Calculated properties

At the PBEsol level, CrIr (space group P4/mmm) shows a D(E) averaged from about 0.4 eV below to about 0.4 eV above E_F of 1.064 states/eV per atom and a highest zone-center phonon frequency of the computed cell of 230.9 cm⁻¹.
At the r²SCAN level, Lu3GeSe2 (space group Immm) shows a D(E) averaged from about 0.2 eV below to about 0.2 eV above E_F of 0.248 states/eV per atom, a G_H of 55.57 GPa, a polycrystalline Young's modulus (Hill) of 135.7 GPa, a ν (Hill average) of 0.221, a longitudinal wave speed c_L in a polycrystal of 4.114 km s⁻¹ and a transverse sound velocity v_t of the polycrystalline aggregate of 2.463 km s⁻¹.
According to r²SCAN, Mo2PtNi (space group P4/mmm) (remark: doubtful) has a D(E) averaged from about 0.2 eV below to about 0.2 eV above E_F of 0.860 states/eV per atom and a mean Fermi velocity ⟨v_F⟩ of 3.100 10⁵ m/s.
At the r²SCAN level, zincblende BeSe (biaxially strained by +1% in the (001) plane) shows a frequency of the lowest Γ-point optical mode (negative values denote imaginary frequencies) of 486.6 cm⁻¹, a mean high-frequency relative permittivity of 5.558, a zero-frequency electronic refractive index (directional average) of 2.357 and an optical birefringence (extraordinary minus ordinary) of -0.014. Experiment gives unstrained BeSe (F-43m) an electronic permittivity of 6.1.
At the r²SCAN level, AgIn3P2Se2 (space group P-4m2) shows a V/N of 27 A^3/atom.
According to HSE06, ordered CsK1.5Na0.5H2Br (space group Amm2) (remark: doubtful) has a directionally averaged hole effective mass (harmonic mean) of 2.368 m0.
At the HSE06 level, TaIr5Al4 (space group P4/mmm) shows an E_form of -1.1 eV per atom.
At the EAM (force field) level, MoSi2-type Au2Al (biaxially strained by +0.5% in the (001) plane) (remark: without LO-TO splitting) shows an ω_max(Γ) of 227 cm⁻¹.
At the PET-OMat-S (machine-learned potential) level, NaGeP (space group P6_3mc) shows an elastic tensor component C44 of 14.75 GPa, a ν (Hill average) of 0.237, a longitudinal wave speed c_L in a polycrystal of 4.691 km s⁻¹, a transverse sound velocity v_t of the polycrystalline aggregate of 2.754 km s⁻¹ and a Debye temperature from elastic constants of 323.5 K.
According to rVV10, MnTeF (space group P3m1) (remark: not the ground state) has a B_0 of 35 GPa.
According to r²SCAN, CsScC2S6 (space group R-3) (keeping the CsAlC2S6 lattice) has a ⟨d_NN⟩ of 1.960 angstrom and an average distance from the Sc site to its 6 nearest neighbors of 2.577 angstrom.
According to r²SCAN, TaPt (space group Pmma) has a cell parameter a of 4.643 angstrom, a unit cell dimension b of 2.787 angstrom, a cell parameter along the c axis of 5.005 angstrom, a theoretical density of 19.29 g/cc and a ⟨d_NN⟩ of 2.787 angstrom.
According to PBEsol, LaTi2Ga4 (space group I4/mmm) (remark: without LO-TO splitting) has an ω_max(Γ) of 263 cm⁻¹.
At the r²SCAN level, SrSnHgO2Cl2 (space group Cm) shows a cell parameter a of 11.82 angstrom, a unit cell dimension b of 3.842 angstrom, a cell parameter along the c axis of 7.874 angstrom, a theoretical density of 5.609 g/cc, a ⟨d_NN⟩ of 2.393 angstrom and an angle β between the conventional lattice vectors a and c of 122.4 °.
According to LDA (VWN), Ti3Mo2 (space group R-3m) has a D(E) averaged from about 0.2 eV below to about 0.2 eV above E_F of 1.300 states/eV per atom.
According to r²SCAN, SbInSe2 (space group R-3m) has an elastic tensor component C44 of 35.83 GPa, a ν (Hill average) of 0.266, a longitudinal wave speed c_L in a polycrystal of 3.413 km s⁻¹, a transverse sound velocity v_t of the polycrystalline aggregate of 1.929 km s⁻¹ and a Debye temperature from elastic constants of 212.2 K.
According to PBEsol, LaPd2Ga3 (space group P6/mmm) has a ρ_0λ along c of 16.23 10⁻¹⁶ Ω m².
According to r²SCAN, NbVMn2 (space group Cmmm) has a V/N of 13 A^3/atom.
According to rev-vdW-DF2, ordered BiOBr0.5I0.5 (space group P4mm) has a G_H of 22.75 GPa, a polycrystalline Young's modulus (Hill) of 56.45 GPa, an elastic tensor component C11 of 107.9 GPa, an elastic tensor component C12 of 47.33 GPa and an elastic tensor component C13 of 18.84 GPa.
At the PBEsol+SOC level, MoRu (space group Pm-3m) (remark: doubtful) shows a D(E) averaged from about 0.2 eV below to about 0.2 eV above E_F of 1.948 states/eV per atom and a highest spin moment of any atom of 0.292 μ_B.
At the RS-DDH level, ordered Ba0.5Sr0.5O2 (space group Cmmm) (+1% biaxial strain in (100), no Poisson relaxation) shows a computed E_g of 5.5 eV.
At the AK13 level, ZrSn3S6Se2 (space group C2/m) shows a computed E_g of 1.2 eV.
According to HSE12s+SOC, Sr4Au6GaSi (space group Fmm2) (remark: doubtful: the cell and its end members may not have kept one structure) has an enthalpy of mixing ΔH_mix from the Pmm2 end members Sr2Au3Ga and Sr2Au3Si of -5.027 meV atom⁻¹.
According to PBEsol, NbPtCu4 (space group F-43m) has a D(E) averaged from about 0.2 eV below to about 0.2 eV above E_F of 0.603 states/eV per atom.